Crystal; Symmetry; Theory; Remark; Result; observed
manganese titanium oxide (MnTiO4); I4_1md; DFT-r2SCAN; -; "maximum local magnetic moment 2.43 μB; magnetisation μ_0M 0.00 T; FM stabilisation energy against the most favourable competing order -14 meV per magnetic atom"; -
copper zirconium molybdenum nitride (CuZr2MoN4); P1; DFT-r2SCAN; the magnetic order is undecided; "maximum local magnetic moment 0.72 μB; magnetisation μ_0M 0.00 T; abs(P(E_F)) 0.00 %; FM stabilisation energy against the most favourable competing order -3 meV per magnetic atom"; -
Co4Pd6Pt4Be; I4/mmm; DFT-PBEsol; the magnetic order is undecided; "maximum local magnetic moment 1.87 μB; magnetisation μ_0M 0.00 T; abs(P(E_F)) 0.00 %; FM stabilisation energy against the most favourable competing order 0.0 meV per magnetic atom"; -
Cs5Fe3O6; P212121; r2SCAN+U; -; "maximum local magnetic moment 3.68 μB; magnetisation μ_0M 0.11 T; FM stabilisation energy against the most favourable competing order -183 meV per magnetic atom"; -
Fe3H; I4/mmm; DFT-r2SCAN; -; "maximum local magnetic moment 2.77 μB; magnetisation μ_0M 2.45 T; abs(P(E_F)) 43 %; FM stabilisation energy against the most favourable competing order 97 meV per magnetic atom"; -
Ni2TiO4; Fd-3m; r2SCAN+U; -; "maximum local magnetic moment 1.69 μB; magnetisation μ_0M 0.64 T; FM stabilisation energy against the most favourable competing order 1 meV per magnetic atom"; -
cobalt hafnium germanide (Co2HfGe); Fm-3m; DFT-r2SCAN; -; "maximum local magnetic moment 1.19 μB; magnetisation μ_0M 0.43 T; abs(P(E_F)) 100 %; FM stabilisation energy against the most favourable competing order 142 meV per magnetic atom"; -
Fe8O15H6; Pm; r2SCAN+U+rVV10; -; "maximum local magnetic moment 3.95 μB; magnetisation μ_0M 0.00 T; FM stabilisation energy against the most favourable competing order -169 meV per magnetic atom"; -
CrTeI; P3m1; r2SCAN+rVV10; the magnetic order is undecided; "maximum local magnetic moment 3.20 μB; magnetisation μ_0M 0.39 T; FM stabilisation energy against the most favourable competing order -0.3 meV per magnetic atom"; -
La-Ni compound LaNi8; R-3m; DFT-r2SCAN; -; "maximum local magnetic moment 1.04 μB; magnetisation μ_0M 0.41 T; abs(P(E_F)) 70 %; FM stabilisation energy against the most favourable competing order 51 meV per magnetic atom"; -
Ti-Mn-Rh compound TiMn2Rh; P4mm; DFT-r2SCAN; the magnetic order is undecided; "maximum local magnetic moment 3.89 μB; magnetisation μ_0M 0.00 T; abs(P(E_F)) 0.00 %; FM stabilisation energy against the most favourable competing order -206 meV per magnetic atom"; -
yttrium gold ruthenium oxide (YAuRu2O6); P2_1/c; DFT-r2SCAN; -; "maximum local magnetic moment 1.24 μB; magnetisation μ_0M 0.00 T; abs(P(E_F)) 0.00 %; FM stabilisation energy against the most favourable competing order -76 meV per magnetic atom"; -
zinc manganese tin oxide (Zn2MnSnO6); P1; r2SCAN+U+rVV10; -; "maximum local magnetic moment 2.65 μB; magnetisation μ_0M 0.00 T; FM stabilisation energy against the most favourable competing order -3 meV per magnetic atom"; -
lanthanum copper iron oxide (La2CuFeO5); P-6m2; r2SCAN+U; -; "maximum local magnetic moment 3.77 μB; magnetisation μ_0M 0.00 T; FM stabilisation energy against the most favourable competing order -104 meV per magnetic atom"; -
SrMnWO6; P2/c; r2SCAN+U; -; "maximum local magnetic moment 2.49 μB; magnetisation μ_0M 0.00 T; FM stabilisation energy against the most favourable competing order -12 meV per magnetic atom"; -
copper gallium oxide (Cu5GaO4); P2_1/m; DFT-r2SCAN; -; "maximum local magnetic moment 0.58 μB; magnetisation μ_0M 0.00 T; abs(P(E_F)) 0.00 %; FM stabilisation energy against the most favourable competing order -17 meV per magnetic atom"; -
Mg-Mo-Co compound MgMoCo; Pc; DFT-r2SCAN; the magnetic order is undecided; "maximum local magnetic moment 1.94 μB; magnetisation μ_0M 0.43 T; abs(P(E_F)) 29 %; FM stabilisation energy against the most favourable competing order -1 meV per magnetic atom"; -
La-V-Fe compound La3V4Fe3; P-3m1; DFT-r2SCAN; the magnetic order is undecided; "maximum local magnetic moment 2.55 μB; magnetisation μ_0M 0.00 T; abs(P(E_F)) 0.00 %"; -
scandium iron silicide (Sc3Fe2Si3); Cmcm; DFT-r2SCAN; -; "maximum local magnetic moment 1.81 μB; magnetisation μ_0M 0.00 T; abs(P(E_F)) 0.00 %; FM stabilisation energy against the most favourable competing order -85 meV per magnetic atom"; -
cesium iron oxide (CsFeO2); I-42d; DFT-HSE06; -; "maximum local magnetic moment 3.71 μB; magnetisation μ_0M 0.00 T; FM stabilisation energy against the most favourable competing order -333 meV per magnetic atom"; CsFeO2 (Pbca): ordered moment = 3.9 μB (for Fe, neutron powder diffraction)
CsCe(CO3)2; C2/c; r2SCAN+rVV10; the magnetic order is undecided; "maximum local magnetic moment 0.95 μB; magnetisation μ_0M 0.08 T; FM stabilisation energy against the most favourable competing order 0.0 meV per magnetic atom"; -
NbWMn4; F-43m; DFT-r2SCAN; -; "maximum local magnetic moment 2.89 μB; magnetisation μ_0M 0.00 T; abs(P(E_F)) 0.00 %; FM stabilisation energy against the most favourable competing order -90 meV per magnetic atom"; -
scandium osmium oxide (ScOsO4); P2/c; DFT-r2SCAN; -; "maximum local magnetic moment 1.20 μB; magnetisation μ_0M 0.00 T; FM stabilisation energy against the most favourable competing order -141 meV per magnetic atom"; -
Ir3Ru2Ti3Si2O20; Cmmm; r2SCAN+U; the magnetic order is undecided; "maximum local magnetic moment 0.28 μB; magnetisation μ_0M 0.05 T; abs(P(E_F)) 15 %; FM stabilisation energy against the most favourable competing order -3.7 meV per magnetic atom"; -
potassium copper titanium oxide (K2CuTiO4); P-4n2; r2SCAN+rVV10; the magnetic order is undecided; "maximum local magnetic moment 0.66 μB; magnetisation μ_0M 0.09 T; FM stabilisation energy against the most favourable competing order 0.0 meV per magnetic atom"; -
potassium ruthenium tantalum oxide (K2RuTaO6); Cmmm; DFT-r2SCAN; -; "maximum local magnetic moment 1.28 μB; magnetisation μ_0M 0.00 T; FM stabilisation energy against the most favourable competing order -291 meV per magnetic atom"; -
InFeNiZnO5; P3m1; r2SCAN+U; -; "maximum local magnetic moment 3.77 μB; magnetisation μ_0M 0.00 T; FM stabilisation energy against the most favourable competing order -117 meV per magnetic atom"; -
europium hafnium antimonide (Eu3Hf3Sb4); R-3m; DFT-r2SCAN; the magnetic order is undecided; "maximum local magnetic moment 6.80 μB; magnetisation μ_0M 0.33 T; abs(P(E_F)) 17 %; FM stabilisation energy against the most favourable competing order -8 meV per magnetic atom"; -
Ga2V4O9; C2/c; r2SCAN+U; -; "maximum local magnetic moment 1.51 μB; magnetisation μ_0M 0.00 T; FM stabilisation energy against the most favourable competing order -12 meV per magnetic atom"; -
CaMg8TcC10N20; P-3m1; DFT-r2SCAN; the magnetic order is undecided; "maximum local magnetic moment 0.79 μB; magnetisation μ_0M 0.03 T; abs(P(E_F)) 89 %; FM stabilisation energy against the most favourable competing order 0.0 meV per magnetic atom"; -
chromium nickel silicide (CrNiSi); Cmcm; DFT-r2SCAN; -; "maximum local magnetic moment 3.05 μB; magnetisation μ_0M 0.00 T; abs(P(E_F)) 0.00 %; FM stabilisation energy against the most favourable competing order -350.3 meV per magnetic atom"; -
Li-Mn-Pt-Ga compound LiMn2Pt2Ga; Pmmm; DFT-r2SCAN; -; "maximum local magnetic moment 3.86 μB; magnetisation μ_0M 0.00 T; abs(P(E_F)) 0.00 %; FM stabilisation energy against the most favourable competing order -24 meV per magnetic atom"; -